Simulation summary

r2SCAN meta-GGA gives FePt4 (space group I4/m) (remark: without LO-TO splitting) a highest phonon wavenumber at q = 0 (without LO–TO splitting) of 178 cm^-1.
PET-MAD-S 1.6 (machine-learned potential) gives tetragonal Ba₂Ga (space group I4/mmm) (remark: without LO-TO splitting) a highest phonon wavenumber at q = 0 (without LO–TO splitting) of 109 cm^-1.
GFN1-xTB (tight binding) predicts that 4H-Ge (space group P6₃/mmc) (ε_biax = +1.2% in the (112̄0) plane) (remark: without LO-TO splitting) has a highest phonon wavenumber at q = 0 (without LO–TO splitting) of 226 cm^-1. Experimentally, unstrained Ge (Fd-3m) has a highest zone-centre phonon of 301 cm⁻¹ (Raman spectroscopy).
r2SCAN meta-GGA predicts that Cu2CdPbS4 (space group I-42m) (remark: without LO-TO splitting) has a highest phonon wavenumber at q = 0 (without LO–TO splitting) of 302 cm^-1.
PET-OMat-S (machine-learned potential) gives tetragonal Ba₄Cd (space group I4/m) (remark: without LO-TO splitting) a highest phonon wavenumber at q = 0 (without LO–TO splitting) of 80 cm^-1.
GGA-PBEsol predicts that tetragonal ordered Ta₄Al₀.₅Ga₀.₅Ge (space group P422) (remark: without LO-TO splitting) has a highest phonon wavenumber at q = 0 (without LO–TO splitting) of 423 cm^-1.
r2SCAN meta-GGA gives Li4CuBr5 (space group R3m) (remark: without LO-TO splitting) a highest phonon wavenumber at q = 0 (without LO–TO splitting) of 372 cm^-1.
SevenNet-l3i5 (machine-learned potential) gives tetragonal AuCs₅O₂Se (space group P4/mmm) (using the Cs₅AuO₂Te cell parameters) (remark: without LO-TO splitting) a highest phonon wavenumber at q = 0 (without LO–TO splitting) of 525 cm^-1.
PET-OMAD-S+D3(BJ) (machine-learned potential) predicts that orthorhombic SSeSr (space group Cmcm) (remark: without LO-TO splitting) has a highest phonon wavenumber at q = 0 (without LO–TO splitting) of 337 cm^-1.
r2SCAN meta-GGA gives tetragonal Al₃Ga₂InP₆ (space group P4̄m2) (remark: without LO-TO splitting) a highest phonon wavenumber at q = 0 (without LO–TO splitting) of 468 cm^-1.
MACE-MPA-0 (machine-learned potential) predicts that Ag4Cl3Br (space group I-42m) (remark: without LO-TO splitting) has a highest phonon wavenumber at q = 0 (without LO–TO splitting) of 181 cm^-1.
HSE06 hybrid DFT predicts that tetragonal CdIn₂N₄Si (space group I4̄2m) (at p = 10 GPa) (remark: without LO-TO splitting) has a highest phonon wavenumber at q = 0 (without LO–TO splitting) of 852 cm^-1.
r2SCAN+D4 gives RbAuH2I4 (space group I222) (remark: without LO-TO splitting) a highest phonon wavenumber at q = 0 (without LO–TO splitting) of 660 cm^-1.
GGA-PBEsol gives α-Bi₂O₃ (space group P2₁/c) (at p = 10 GPa) (remark: without LO-TO splitting) a highest phonon wavenumber at q = 0 (without LO–TO splitting) of 548 cm^-1.
r2SCAN meta-GGA gives rhombohedral CsH₂PtRb (space group R3m) (remark: without LO-TO splitting) a highest phonon wavenumber at q = 0 (without LO–TO splitting) of 2035 cm^-1.
r2SCAN meta-GGA gives tetragonal RhSiY (space group P4/nmm) (remark: without LO-TO splitting) a highest phonon wavenumber at q = 0 (without LO–TO splitting) of 339 cm^-1.
MACE-MPA-0 (machine-learned potential) predicts that tetragonal AgBaO₂ (space group P4/mmm) (remark: without LO-TO splitting) has a highest phonon wavenumber at q = 0 (without LO–TO splitting) of 408 cm^-1.
GGA-PBEsol gives alpha-FeSi₂ (-2.4% equibiaxial strain in (001), other strain components zero) (remark: without LO-TO splitting) a highest phonon wavenumber at q = 0 (without LO–TO splitting) of 575 cm^-1.
HSE06 hybrid DFT gives monoclinic Cd₂HfO₄ (space group C2/m) (ε_biax = +0.75% in the (001) plane) (remark: without LO-TO splitting) a highest phonon wavenumber at q = 0 (without LO–TO splitting) of 691 cm^-1.
ADP (force field) gives hcp Ni (space group P63/mmc) (+4.5% shear strain between [1-100] and [11-20]) (remark: without LO-TO splitting) a highest phonon wavenumber at q = 0 (without LO–TO splitting) of 325 cm^-1.
r2SCAN meta-GGA gives trigonal BiBr₆CsSr (space group P312) (ε_biax = -1.6% in the (112̄0) plane) (remark: without LO-TO splitting) a highest phonon wavenumber at q = 0 (without LO–TO splitting) of 159 cm^-1.
r2SCAN meta-GGA predicts that cubic Ba₂O₆SSr (space group Fm3̄m) (remark: without LO-TO splitting) has a highest phonon wavenumber at q = 0 (without LO–TO splitting) of 746 cm^-1.
r2SCAN meta-GGA predicts that trigonal ordered Ge₀.₅Sn₂.₅C (space group P3m1) (remark: without LO-TO splitting) has a highest phonon wavenumber at q = 0 (without LO–TO splitting) of 637 cm^-1.
PET-OMat-S (machine-learned potential) predicts that orthorhombic AlGa₂In₃Sb₆ (space group Pmm2) (remark: without LO-TO splitting) has a highest phonon wavenumber at q = 0 (without LO–TO splitting) of 301 cm^-1.
MACE-MPA-0 (machine-learned potential) predicts that orthorhombic AuLuOSe (space group Cmme) (remark: without LO-TO splitting) has a highest phonon wavenumber at q = 0 (without LO–TO splitting) of 453 cm^-1.
GGA-PBEsol gives chalcopyrite CuGaS2 (space group I-42d) (-1.5% biaxial strain in the (001) plane) (remark: without LO-TO splitting) a highest phonon wavenumber at q = 0 (without LO–TO splitting) of 364 cm^-1. Measurements on unstrained CuGaS2 (chalcopyrite, I-42d) find a highest zone-centre phonon of 372 cm⁻¹ (Raman spectroscopy).
HISS predicts that trigonal ordered Mg₀.₅Hg₀.₅S₀.₂₅Se₀.₇₅ (space group P3m1) (ε_biax = -3% in the (101̄0) plane) (remark: without LO-TO splitting) has a highest phonon wavenumber at q = 0 (without LO–TO splitting) of 367 cm^-1.
GGA-PBEsol gives tetragonal AuLaO (space group P4/nmm) (remark: without LO-TO splitting) a highest phonon wavenumber at q = 0 (without LO–TO splitting) of 448 cm^-1.
HSE06 hybrid DFT predicts that tetragonal Ag₂AlCu (space group I4/mmm) (remark: doubtful: it relaxed to a cell whose proportions differ from the given one's by over 8%; without LO-TO splitting) has a highest phonon wavenumber at q = 0 (without LO–TO splitting) of 239 cm^-1.
GGA-PBEsol gives cubic AlW (space group Fd3̄m) (remark: without LO-TO splitting) a highest phonon wavenumber at q = 0 (without LO–TO splitting) of 353 cm^-1.
HSE06 hybrid DFT gives arsenopyrite-type AsFeSe (remark: without LO-TO splitting) a highest phonon wavenumber at q = 0 (without LO–TO splitting) of 377 cm^-1.
r2SCAN meta-GGA predicts that trigonal AlAsIn₂P₂ (space group P3m1) (ε_biax = -1.5% in the (0001) plane) (remark: without LO-TO splitting) has a highest phonon wavenumber at q = 0 (without LO–TO splitting) of 433 cm^-1.